* CuAu-ordered copper indium diselenide, +3% uniaxial deformation along [001], cell otherwise fixed: PBE lowest optical phonon at the zone centre (negative if imaginary) 55.29 cm⁻¹
* PtPd2Ni3Si3 (Amm2, no. 38), applied [010]–[001] shear of +1.12%: r2SCAN+rVV10 density of states within about 0.2 eV of the Fermi level 0.239 states/eV per atom
* bismuth(III) telluride, sheet, biaxially strained in plane by -1%: HSE06@PBE electron affinity 4.2 eV
* zinc-blende ZnS (F-43m), +0.75% shear strain between [001] and [110]: Stillinger-Weber (force field) (remark: without LO-TO splitting) highest zone-center phonon frequency 474 cm⁻¹ [experimental value: unstrained ZnS (F-43m): highest zone-centre phonon 278 cm⁻¹ (at 16 K, by Raman scattering)]
* titania (P3_121, no. 152), (0001) in-plane biaxial strain of +2%: PBEsol strain normal to the (0001) plane -2.653 %
* ordered In0.5Ga0.5Te (P4/mmm, no. 123): WC+SOC calculated band gap 0.0 eV
* W2MoCrC4 (Pmm2, no. 25): PBEsol lattice constant a 2.861 Å, lattice constant b 5.550 Å, lattice constant c 4.930 Å, density 11.96 g/cm³, mean distance to the nearest neighbour 2.129 Å, shortest distance from Cr to its first shell of neighbours 2.109 Å
* PtPd (P4/mmm, no. 123), in the PtAu lattice: PW91+SOC density of states within about 0.2 eV of the Fermi level 1.920 states/eV per atom
* SnGe2Se3 (P-3m1), +0.5% biaxial strain in the (0001) plane: PBE energy relative to the unstrained cell 0.305 meV/atom, mean in-plane stress, positive in tension 0.457 GPa
* Rb2CuSbCl6 (P-3m1, no. 164), at 4.5 GPa: PBEsol lattice constant a 6.828 Å, lattice constant c 5.744 Å, density 4.074 g/cm³, mean distance to the nearest neighbour 2.679 Å, shortest distance from Sb to its first shell of neighbours 2.597 Å, longest distance from Sb to its first shell of neighbours 2.597 Å
* PdPtSi2 (P2_1/m, no. 11), -0.5% strain applied along the [010] axis: PBEsol volume 15 Å³ per atom
* ZnGeCSe (I2_12_12_1, no. 24), (100) in-plane biaxial strain of +4.5%: PBEsol (remark: doubtful: the gap is so narrow that the bands may be inverted) hole mass (harmonic mean over directions) 0.157 m_e
* La3Au4 (R-3, no. 148): PBEsol volume 25 Å³ per atom
* TaNb2VO10 (Pm, no. 6): HSE06 calculated smallest direct gap 3.104 eV
* cubic Cs3AlF6 (Fm-3m), -1% uniaxial strain along [111]: RPBE calculated smallest direct gap 6.194 eV
* Na2Mg2SiSe (Pmm2, no. 25): PBEsol formation energy -0.3 eV per atom